Compound & Symmetry & Method & V/N [Å³/atom] & observed \\
\hline
Cu$_2$SnBr$_6$ & Cm, no. 8 & r²SCAN+rVV10 & 27.2 & - \\
Cu$_4$Mn$_3$O$_8$ & P2/m, no. 10 & DFT-PBEsol & 11.7 & - \\
K$_2$CoPdCl$_6$ & P2$_1$/c, no. 14 & r²SCAN+U+rVV10 & 23.0 & - \\
Rb3LaF6 & R3 & DFT-r2SCAN & 23.0 & - \\
K$_2$Be$_3$SiAs$_4$ & Cm, no. 8 & r²SCAN+rVV10 & 20.2 & - \\
sodium iodate & R3m, no. 160 & r²SCAN+rVV10 & 17.2 & NaIO3 (Pna21): volume 14.94 Å³/atom (diffraction) \\
C14 ScFe$_2$ & - & DFT-r2SCAN & 14.6 & ScFe2 (Fd-3m): volume 14.53 Å³/atom (diffraction) \\
boron oxyfluoride & Amm2, no. 38 & DFT-r2SCAN & 11.1 & - \\
BaSrBiS4 & P21 & r²SCAN+rVV10 & 27.8 & - \\
NiMnF$_4$ & P2/c, no. 13 & r²SCAN+U & 11.9 & - \\
Li$_3$Ga$_4$ & P-4m2, no. 115 & DFT-r2SCAN & 15.9 & - \\
BaPd$_5$H$_6$ & P3m1, no. 156 & DFT-r2SCAN & 11.7 & - \\
potassium hexabromohafnate & I4/m, no. 87 & r²SCAN+rVV10 & 31.7 & - \\
gallium tantalate & Pca2$_1$, no. 29 & HSEsol & 9.6 & - \\
stannous fluoride & Fm-3m, no. 225 & r²SCANh & 16.4 & SnF2 (P212121): volume 18.11 Å³/atom (diffraction) \\
lucabindiite (KAs$_4$O$_6$Cl) & - & r²SCAN+rVV10 & 17.3 & volume 17.68 Å³/atom (diffraction) \\